| Formula | Space group | System | Theory | Remark | Cell volume per atom [Å³ per atom] | experiment |
|---|---|---|---|---|---|---|
| Pt5Pd | P2/m | - | DFT (r2SCAN) | - | 15.2 | - |
| α-NSe | - | at 2 GPa | DFT (LDA) | - | 15.2 | - |
| Mg2CdZnS4 | P-42m | - | DFT (r2SCAN) | - | 22.5 | - |
| CdPb5S5Se | P3m1 | -1% uniaxial strain along [0001] | DFT-PBEsol | - | 25.0 | - |
| MnIr4 | I4/m | - | DFT-PBEsol | not the ground state | 13.5 | - |
| N2Ti3Zr | Imma | at 8 GPa | DFT (r2SCAN) | - | 12.8 | - |
| beta-arsenic telluride | - | - | DFT (LDA) | - | 26.4 | As2Te3 (C2/m): volume 28.25 Å³/atom (diffraction) |
| AlNb2Ti | P42/mmc | - | hybrid DFT (HSE06) | - | 17.0 | - |
| CuGaSr2 | R3m | - | hybrid DFT (HSE06) | - | 34.4 | - |
| RbAuSe | Cmcm | - | r2SCANh | - | 32.9 | volume 31.76 Å³/atom (diffraction) |
| SiSn | P-6m2 | at 2 GPa | DFT-PBEsol | - | 26.0 | - |
| HgSe3Zn2 | Imm2 | - | DFT-PBEsol | - | 24.3 | - |